DFT results

compound  space group  system  theory  calculated smallest valence-to-conduction band gap at the same k-point [eV]  lab value
Se  #152  -  PBE+D3(BJ)  0.531  smallest direct gap 1.95 eV (at an unstated temperature)
Cs$_{2}$InSbBrCl$_{5}$  #107  -  HSE06@PBE  1.397  -
Sc$_{2}$InN$_{3}$  #71  uniaxial strain ∥ [100]: -3.6%, transverse dimensions constant  DFT-HSE06  2.799  -
Sr2TiSnO6  I4/m  on the lattice of Sr2HfSnO6  B3LYP  4.135  -
sphalerite-type CdSe  -  -  HSE06@PBE  1.256  band gap 1.71 eV (zinc blende)
Rb$_{2}$PbO$_{3}$  #36  -3% equibiaxial strain in (001), other strain components zero  HSE06@PBE  2.838  -
ordered Mg$_{0.25}$Zn$_{0.75}$O  #25  biaxial ε$_{∥}$ = -0.75%, (001) plane  HSE06@PBE  2.894  Mg0.25Zn0.75O (alloy, wurtzite, P63mc): band gap 3.8 eV (film, 300 K, optical absorption)
ordered YSc$_{2.5}$Ga$_{0.5}$N$_{4}$  #123  -  DFT-r2SCAN  0.565  -